DFT results

Calculations on AuScGe (P6<sub>3</sub>mc, No. 186) with PET-OMAD-S (machine-learned potential) yield a V/N of 18.2 Å³ per atom. Measurements on AuScGe (P63mc) find a volume of 18.34 Å³/atom (diffraction).
Calculations on Al (Fm-3m) (-0.5% uniaxial strain along [110]) with r²SCAN yield a V/N of 15.9 Å³ per atom. Measurements on unstrained Al (Fm-3m) find a volume of 16.60 Å³/atom (diffraction).
With GGA-PBEsol, we obtain for ordered Hf<sub>0.75</sub>Ti<sub>0.25</sub>N (P4/mmm, No. 123) a V/N of 11.0 Å³ per atom.
Calculations on Al<sub>2</sub>CuPt (P-6m2, No. 187) with GGA-PBEsol yield a V/N of 14.2 Å³ per atom.
With GGA-PBEsol, we obtain for B2 YAu (Pm-3m) a V/N of 22.4 Å³ per atom. In the lab, it shows a volume of 22.54 Å³/atom (diffraction).
With PET-OMAD-S (machine-learned potential), we obtain for Y3Ag2Ir (P-3m1) a V/N of 21.4 Å³ per atom.
With AM05, we obtain for rutile SnO2 (P42/mnm) a V/N of 12.2 Å³ per atom. When it is measured, the volume is 11.92 Å³/atom (diffraction).
Calculations on AuAg2In (P-3m1) with r²SCAN yield a V/N of 18.9 Å³ per atom.
With PET-MAD-S 1.6 (machine-learned potential), we obtain for MoAg (Cmme, No. 67) a V/N of 16.6 Å³ per atom.
With LDA, we obtain for Li<sub>2</sub>O (lithia) (Fm-3m, No. 225) a V/N of 7.6 Å³ per atom. Experiment gives Li2O (Fm-3m) a volume of 8.22 Å³/atom (diffraction).
Calculations on hexagonal diamond elemental silicon (P = 8 GPa) with Tersoff (force field) yield a V/N of 18.7 Å³ per atom. Experimentally, Si (Fd-3m) at ambient pressure has a volume of 20.02 Å³/atom (diffraction).
Calculations on YB<sub>6</sub> (yttrium hexaboride) (Pm-3m, No. 221) with GGA-PBE yield a V/N of 9.8 Å³ per atom.
Calculations on NbCo2Cu (P4/mmm) with MACE-MPA-0 (machine-learned potential) yield a V/N of 13.0 Å³ per atom.
With r²SCAN, we obtain for WC-type molybdenum monocarbide a V/N of 10.3 Å³ per atom.
Calculations on K3Li (Fm-3m) with SCAN yield a V/N of 56.9 Å³ per atom.
With PET-OMat-S (machine-learned potential), we obtain for In<sub>2</sub>Au (Fm-3m, No. 225) a V/N of 24.5 Å³ per atom. When In2Au (Fm-3m) is measured, the volume is 22.91 Å³/atom (diffraction).